4H-ZnS (space group P63mc), +1.8% shear strain between [0001] and [1-100] / MACE-MPA-0 (machine-learned potential) / elastic strain energy 0.537 meV atom⁻¹ / stress in shear 0.470 GPa
FePt12In3 (space group P4/mmm) / r2SCAN meta-GGA / D(E) averaged from about 0.4 eV below to about 0.4 eV above E_F 0.631 states/eV per atom / degree of spin polarisation around E_F 3.20 % / maximum site-projected spin moment 3.629 μ_B
H4KLi3Se4 (space group P2) / r2SCAN meta-GGA / conduction-band effective mass 0.41 m₀
In2MnS6Zr2 (space group C2/m) / HSE06 hybrid DFT / calculated band gap E_g 0.48 eV
BaSrHfS4 (space group Cmmm) / HSE06 hybrid DFT / lattice constant a 6.966 Å / length of lattice vector b 15.41 Å / unit cell dimension c 6.967 Å / calculated density 4.724 g/cm³ / mean NN distance 2.632 Å / shortest bond length from S to its first coordination sphere 2.460 Å
As4HfPd4Zr2 (space group Pm) / HSE06 hybrid DFT (remark: doubtful: the average over energy may be far from the value at the Fermi level itself, and can even change the other way) / D(E) averaged from about 0.4 eV below to about 0.4 eV above E_F 0.117 states/eV per atom
GeNi6Sc4Si (space group P-3m1), [11-20] axis strained uniaxially by +0.8% / r2SCAN meta-GGA / mean ε_trans -0.177 %
MoPd8 (space group I4/mmm), (001)-plane biaxial strain: +1.5% / DFT-LDA (remark: doubtful: the average over energy may be far from the value at the Fermi level itself, and can even change the other way) / D(E) averaged from about 0.2 eV below to about 0.2 eV above E_F 0.889 states/eV per atom
Al5Mn3 (space group Cmmm) / r2SCAN meta-GGA / D(E) averaged from about 0.4 eV below to about 0.4 eV above E_F 0.370 states/eV per atom / maximum site-projected spin moment 3.005 μ_B
Ag2GaPt2 (space group Immm) / r2SCAN meta-GGA / calculated density 12.85 g/cm³ / mean NN distance 2.600 Å / lattice constant a 3.879 Å / length of lattice vector b 5.651 Å / unit cell dimension c 7.964 Å / mean bond length between the Ag site and its 15 nearest neighbours 3.127 Å
Yb2O2Se (space group P-3m1), at 3 GPa / HSE06 hybrid DFT / elastic modulus C13 88.50 GPa / elastic modulus C33 247.3 GPa / elastic modulus C44 93.63 GPa / Poisson's ratio (Voigt–Reuss–Hill average) 0.265 / v_L (polycrystal) 5.079 km/s / S-wave velocity of the polycrystalline material 2.873 km/s
zinc blende MgTe / HSE06 hybrid DFT / cell volume per atom 33.7 Å³/atom [lab value: MgTe (P63mc): volume = 32.42 Å³/atom (diffraction)]
C6N6O3 (space group P21/c), P = 6 GPa / rVV10 / cell volume per atom 10.4 Å³/atom [lab value: C6N6O3 (P21/c) at ambient pressure: volume = 13.90 Å³/atom (293 K, diffraction)]
N3Cl (space group Cmc21) / r2SCAN meta-GGA (remark: doubtful) / hole eff. mass (directional harmonic avg.) 6.116 m₀
Zr5Zn4Al (space group P4/mmm) / HSE06 hybrid DFT (remark: doubtful: it relaxed to a cell whose proportions differ from the given one's by over 8%) / cell volume per atom 18.6 Å³/atom
Cu3S3TaTe (space group R3m), [1-100] axis strained uniaxially by +1% / HSE06 hybrid DFT / calculated band gap E_g 2.51 eV